Calculated properties

BaAu2O4 (Cmmm) by DFT-HSE06 => net magnetic moment 0.00 μB/atom
Eu2Ge (Pnma) by DFT-PBE => volume 29.9 Å³/atom; vs lab value: volume = 31.35 Å³/atom (diffraction)